Simulation summary

GFN1-xTB (tight binding) run on ZrGeSi4N8 (R3m), +2% biaxial strain in the (11-20) plane, other dimensions held finished: calculated VBM–CBM gap = 1.37 eV
PET-MAD-S 1.6+D3(BJ) (machine-learned potential) run on W4S3Se5 (P3m1), -1% biaxial strain in the (0001) plane finished: strain energy per atom = 3.372 meV per atom, average in-plane stress (σxx + σyy)/2 (tensile > 0) = -2.720 GPa
PBE run on Ta2ZnPb (Pmmm) (remark: doubtful) finished: average Fermi velocity = 4.212 10⁵ m/s
PET-OMat-S (machine-learned potential) run on kieserite-type H2CoSeO5 finished: average volume per atom = 11.2 Å^3/atom
PBEsol run on Ba2HfZrO6 (P4/mmm) (remark: without LO-TO splitting) finished: highest optical phonon frequency at Γ = 734 cm-1
PBEsol run on BiCoO3 (R3c), -1% biaxial strain in the (0001) plane finished: cell length a = 5.352 Å, c = 13.01 Å, calculated density = 9.754 g/cm³, mean nearest-neighbor separation = 1.996 Å, min. Co–1NN distance = 1.908 Å, maximum distance from Co to its first-shell neighbors = 1.948 Å
PBE0 run on cubic SrTiO3 (Pm-3m) finished: calculated min. direct gap = 4.349 eV; vs experiment: smallest direct gap 3.85 eV (spectroscopic ellipsometry at room temperature)
r2SCAN run on CdZn6Se3Te4 (R3m), +3% biaxial strain in the (0001) plane finished: strain energy per atom = 14.47 meV per atom, average in-plane stress (σxx + σyy)/2 (tensile > 0) = 2.809 GPa
LDA run on RbVCl3 (P6_3/mmc) finished: lowest zone-centre optic mode frequency (negative when imaginary) = 56.22 cm-1
PBEsol run on LaRu2Ge2 (I4/mmm) finished: average volume per atom = 18.3 Å^3/atom
PBEsol run on 2H-CuAlO2 (P6_3/mmc), +2.4% biaxial strain in the (0001) plane, other dimensions held finished: lowest zone-centre optic mode frequency (negative when imaginary) = 74.36 cm-1, ⟨ε∞⟩ = 5.509; vs experiment: unstrained CuAlO2 (R-3m): electronic permittivity 5.1 (single crystal, in the basal plane, fit to refractive-index dispersion from interference fringes)
PBE run on Co4N (Pm-3m) finished: magnetic moment = 1.26 Bohr magnetons per atom
PET-MAD-S 1.6 (machine-learned potential) run on TiW (P2_1/m) finished: lowest zone-centre optic mode frequency (negative when imaginary) = 128.6 cm-1
LDA run on SnS2 (Fd-3m) finished: electron band mass = 0.43 m_e
PBE+D3(BJ) run on HfSnS4 (P2/m) finished: calculated density = 5.302 g/cm³, mean nearest-neighbor separation = 2.547 Å, cell length a = 5.781 Å, length of lattice vector b = 3.625 Å, c = 6.360 Å, ∠(a, c) of the conventional cell = 91.62 °
PBEsol run on In2Te3, 2D sheet finished: mean nearest-neighbor separation = 2.796 Å, thickness excluding van der Waals radii = 5.359 Å, cell length a = 4.221 Å, length of lattice vector b = 10.93 Å, mean first-shell distance at the In site = 3.028 Å
SevenNet-0 (machine-learned potential) run on Fe2CuNi5 (Pmmm) finished: lowest zone-centre optic mode frequency (negative when imaginary) = 117.9 cm-1
PBE run on HfZrGe2O8 (C222) (remark: doubtful) finished: hole effective mass mh* harmonically averaged over directions = 5.464 m_e
r2SCAN run on Y2SiGeO7 (Cm), -3% uniaxial strain along [010] finished: average volume per atom = 13.4 Å^3/atom
PBEsol+D3 run on LaInN2 (P4/mmm) finished: average volume per atom = 15.5 Å^3/atom
PBEsol run on As (Im-3m) finished: electronic DOS in a window of about ±0.2 eV centered on the Fermi energy = 0.518 states/eV per atom, average Fermi velocity = 14.98 10⁵ m/s
PBE run on Bi2CuO4 (I4/mmm) (remark: doubtful) finished: electronic DOS in a window of about ±0.2 eV centered on the Fermi energy = 0.197 states/eV per atom
PW91 run on WSe2, 2D sheet finished: electron affinity χ = 3.63 eV
PBE run on TaW3 (Ama2), +1.5% uniaxial strain along [001] finished: electronic DOS in a window of about ±0.2 eV centered on the Fermi energy = 0.647 states/eV per atom, strain energy per atom = 2.414 meV per atom, uniaxial normal stress (compression negative) = 3.257 GPa